Calculated properties

DFT (PBEsol) run on Rb2Cu2Cl3Br3 (Cm), -1% uniaxial strain along [100] finished: atomic volume = 25.6 A^3/atom
DFT (PBEsol) run on HfSnO2S (P4/mmm, no. 123) finished: atomic volume = 17.0 A^3/atom
GFN1-xTB (tight binding) run on CSi5N8 (I-4, no. 82), uniaxial strain ∥ [001]: -0.5% finished: atomic volume = 9.5 A^3/atom
r2SCAN meta-GGA run on tetragonal hafnium(IV) oxide, 12 GPa finished: atomic volume = 10.4 A^3/atom [expt.: HfO2 (P21/c) at ambient pressure: volume = 11.53 Å³/atom (diffraction)]